Simulation summary

In experiments on MgZn3Te4 (alloy, F-43m), the band gap is 2.4 eV (UV-vis-NIR transmittance). MgZn3Te4 (I-42m) was studied in HSE, where its calculated minimum direct band gap equals 2.45 eV. Zr₃ScC₃O (Amm2, orthorhombic) was studied in r²SCAN, where its ΔH_f equals -1.54 eV per atom. Pb₃TiO₅ (lead titanium oxide) (P1, triclinic) was studied in G₀W₀@r2SCAN (with r2SCAN's spin-orbit coupling added), where its calculated direct bandgap E_g,dir (G0W0 with SOC) equals 3.81 eV and its calculated G0W0+SOC direct–fundamental gap difference equals 0.07 eV. The (101) surface of U2C2Se (C2/c) was studied in r2SCAN+rVV10, where its WF equals 2.92 eV. Within r²SCAN, ZrPdSb (zirconium palladium antimonide) (F4̄3m, cubic) is found to have a ΔH_f of -0.72 eV per atom. Within r²SCAN, the (001) surface of SrCaYBiO6 (P-1) is found to have a surface energy of 1.11 J/m2. Within r2SCAN+U, HfV₃O₉ (hafnium vanadium oxide) (Cc, monoclinic) is found to have a specific capacity Q at full Li insertion of 56 mAh/g. Within r²SCAN, ordered Ga₀.₂Al₀.₈As (Imm2, orthorhombic) is found to have an average volume per atom of 22.9 A^3/atom. Within r²SCAN, the (211) surface of intermetallic Ti₃Nb₂Mo (P2₁/m, monoclinic) is found to have a surface energy of 2.19 J/m2. The (0001) surface of Ba₄Nb₂O₉ (barium niobium oxide) (P6₃/m, hexagonal) was studied in r²SCAN, where its ionization potential (semilocal DFT) equals 3.47 eV and its semilocal EA equals -0.65 eV. Na₂BaTa₂O₇ (sodium barium tantalum oxide) (I4/mmm, tetragonal) was studied in r²SCAN, where its density ρ equals 6.66 g/cm^3, its energy relative to the most stable decomposition products equals 27 meV/atom and its cohesive energy of the solid equals 6.27 eV per atom. zinc orthoarsenite (Pbam, orthorhombic) was studied in r²SCAN, where its shear modulus μ equals 19 GPa and its Young's modulus equals 52 GPa. Within r²SCAN, La₃₅ScMo₆O₇₂ (lanthanum scandium molybdenum oxide) (P1, triclinic) is found to have a net magnetization of 0.00 Bohr magnetons per atom. Within r²SCAN, Tb2FeCo3 (R-3m) is found to have a density ρ of 9.76 g/cm^3, an energy relative to the most stable decomposition products of 43 meV/atom and a Fermi-level density of states of 0.52 per eV per atom. Within r2SCAN+rVV10, InSn₂Br₅ (indium tin bromide) (I4/mcm, tetragonal) is found to have a density ρ of 5.12 g/cm^3, an energy relative to the most stable decomposition products of 0 meV/atom and a cohesive energy of the solid of 2.94 eV per atom. ZrLaSbO₆ (P312, trigonal) was studied in r²SCAN, where its ΔH_f equals -2.92 eV per atom.